{"compound": "orthorhombic nickel monosilicide", "space_group": "Pmmn", "method": "PBE", "electronic density of states near the Fermi level (within about 0.2 eV) [states/eV per atom]": 0.294, "mean magnitude of the group velocity on the Fermi surface [10⁵ m/s]": 5.593}
{"compound": "ordered W₀.₅Mo₀.₅Se₁.₅Te₀.₅", "system": "nanosheet", "method": "RPBE", "directionally averaged hole effective mass (harmonic mean) [m₀]": 0.562}
{"compound": "wurtzite indium arsenide", "system": "-1% biaxial strain in the (11-20) plane", "experiment": "unstrained InAs (F-43m): volume 27.79 Å³/atom (diffraction)", "method": "PBEsol", "average volume per atom [Å³/atom]": 27.9}
{"compound": "rhombohedral ordered CdS₀.₅Se₀.₅", "space_group": "R3m", "system": "+2% biaxial strain in the (0001) plane", "method": "PBE+D3(BJ)", "calculated E_gap [eV]": 0.70}
{"compound": "ScAlN2", "space_group": "R-3m", "system": "-0.5% biaxial strain in the (10-10) plane", "method": "rev-vdW-DF2", "directionally averaged hole effective mass (harmonic mean) [m₀]": 0.481, "total energy per atom referenced to zero strain [meV/atom]": 0.781, "mean in-plane normal stress in the tension-positive convention [GPa]": -2.529}
{"compound": "L1₂-ordered Pt₃Ag", "system": "+1.5% biaxial strain in the (110) plane", "method": "PBEsol", "remark": "without LO-TO splitting", "highest phonon wavenumber at q = 0 (without LO–TO splitting) [1/cm]": 206}
{"compound": "N-phase sodium niobate", "experiment": "volume 11.93 Å³/atom (84 K, diffraction)", "method": "PBE+D3(BJ)-ATM", "average volume per atom [Å³/atom]": 12.1}
{"compound": "tetragonal ordered PbZr₀.₅Ti₀.₅O₃", "space_group": "P4mm", "system": "+2.4% biaxial strain in the (001) plane", "method": "GLLB-SC", "remark": "doubtful", "electron effective mass m* [m₀]": 1.15}
{"compound": "monoclinic ordered Sc₀.₇₅In₀.₂₅N", "space_group": "P2/m", "method": "PBE", "average volume per atom [Å³/atom]": 11.9}
{"compound": "tetragonal ordered Mg₁.₅Cd₁.₅P₂", "space_group": "P4̄2m", "method": "PBEsol", "formation energy [eV atom⁻¹]": -0.16}
{"compound": "trigonal InB₂Sb₃", "space_group": "P3m1", "method": "PET-OMat-S (machine-learned potential)", "formation energy [eV atom⁻¹]": 0.39}
{"compound": "hexagonal Al₃V₃N₈", "space_group": "P6̄", "method": "r2SCAN", "remark": "doubtful: it includes the strain energy of another functional's geometry", "formation energy [eV atom⁻¹]": -1.10}